First-principles data

| formula | space group | method | remark | result | observed |
|---|---|---|---|---|---|
| scheelite-type IKO4 | - | r2SCAN+rVV10 | - | formation energy from the elements -0.81 eV/atom | formation enthalpy -467.2 kJ/mol (298 K) |
| SrBi2Nb2O9 | Cmc21 | revPBE+D3 | the highest of several in any direction | longitudinal-optical (LO) phonon frequency at the Brillouin zone center 864 cm⁻¹ | - |
| SiTh | No. 62 | BEEF-vdW | - | formation energy from the elements -0.69 eV/atom | formation enthalpy -126 kJ/mol (298 K) |
| Al3Pd2Sm | No. 191 | GGA-PBEsol | - | longitudinal sound speed 5.46 km s⁻¹; transverse sound velocity v_t 3.06 km s⁻¹; Debye characteristic temperature 390 K | - |
| BaEu2ZnO5 | Pnma | LDA | - | formation energy from the elements -2.87 eV/atom | - |
| L21 AlNbNi2 | - | revPBE+D3 | - | length of lattice vector a 5.894 Å | a = 5.969 Å (experimental value quoted from Waki et al.) |
| YCu | Pm-3m | LAK | - | average volume per atom 22.0 Å^3/atom | - |
| orthorhombic Br3CsPb | - | HSE06+D3 | - | calculated minimum direct band gap 2.65 eV | - |
| CdCl2-type Cl2Ni | - | PBEsol+U | of the electrons alone, at long wavelengths, on the crystal relaxed again in that | optical refractive index 1.85; linear birefringence 0.286 | - |
| bertrandite (Be4H2O9Si2) | - | r2SCAN0 | - | average volume per atom 8.8 Å^3/atom | volume 8.94 Å³/atom (diffraction) |
| Co2TiSi | Fm-3m | PBE0 | - | m_spin(Co) 1.42 μ_B; m_spin(Ti) 0.39 μ_B | - |
| 1T-S2Zr | - | vdW-DF2 | - | average volume per atom 24.9 Å^3/atom | - |
| alpha-O8P2Sr3 | - | LAK | - | average volume per atom 13.0 Å^3/atom | volume 12.69 Å³/atom (diffraction) |
| Cu3Au-type Cu3Pt | - | HSE | - | average volume per atom 12.8 Å^3/atom | - |
| AlFe | No. 221 | r2SCAN-L | - | average volume per atom 12.1 Å^3/atom | volume 12.32 Å³/atom (diffraction) |
| ottemannite S3Sn2 | - | B3LYP | it relaxed far from the starting structure | length of lattice vector a 9.800 Å; cell parameter along the b axis 3.818 Å; unit-cell edge length c 15.653 Å | a = 8.864, b = 3.747, c = 14.02 Å (diffraction, on the paper's own axes) |
| goslarite (ZnSO4·7H2O) | - | r²SCAN | - | average volume per atom 8.8 Å^3/atom | - |
| cubic perovskite BaIrO3 | - | revPBE | - | average volume per atom 13.7 Å^3/atom | volume 13.79 Å³/atom (diffraction) |
| grossite (Al4CaO7) | - | r2SCAN+rVV10 | - | formation energy from the elements -3.35 eV/atom | formation enthalpy -4004 kJ/mol (298 K) |
| Pd2Al | Pnma | LDA | - | formation energy from the elements -0.87 eV/atom | - |
| β-brass (CuZn) | Pm-3m | BEEF-vdW | - | bulk elastic modulus 103 GPa | bulk modulus 116.2 GPa (298 K, adiabatic) |
| WOCl4 | I4 | r2SCAN+D4 | the highest polar mode's | zone-center transverse-optic mode frequency ω_TO 827 cm⁻¹ | - |
| B4Li2O7 | No. 110 | r²SCAN | - | length of lattice vector a 9.457 Å; unit-cell edge length c 10.473 Å | a = 9.47 Å |
| tetragonal LaOCl | P4/nmm | PBE0 | - | calculated minimum direct band gap 6.50 eV | - |
| ilmenite NiO3Ti | - | PBE0 | - | m_spin(Ni) 1.71 μ_B | ordered moment 2.25 μB (powder, for Ni, neutron diffraction) |
| lawrencite (Cl2Fe) | No. 166 | r2SCAN+U+rVV10 | in its own antiferromagnetic order | net magnetic moment μ 0.00 μ_B/atom | saturation moment per atom 1.467 μB (single crystal, in a saturating field, 4.2 K, saturation magnetisation above the metamagnetic transition) |
| CdCl2-type Cl2Co | No. 166 | vdW-DF3-opt2 | - | length of lattice vector a 3.476 Å; unit-cell edge length c 17.020 Å | a = 3.544 Å (CdCl2 type) |
| CsCl-type IrY | - | HSE06+D3 | in its own antiferromagnetic order | net magnetic moment μ 0.00 μ_B/atom | - |
| AsSe2Tl | No. 14 | revTPSS | - | average volume per atom 27.2 Å^3/atom | volume 27.29 Å³/atom (293 K, diffraction) |
| alpha-Fe2O3 | R-3c | revPBE+D3 | - | calculated minimum direct band gap 0.63 eV | smallest direct gap 2.58 eV (corundum, photoelectrochemical spectral response) |
| CeP12Ru4 | No. 204 | vdW-DF-cx | - | formation energy from the elements -0.74 eV/atom | - |
| spinel Ga2O4Zn | No. 227 | RPBE | without LO-TO splitting | ω_max(Γ) 642 cm⁻¹ | highest zone-centre phonon 706 cm⁻¹ (powder, Raman) |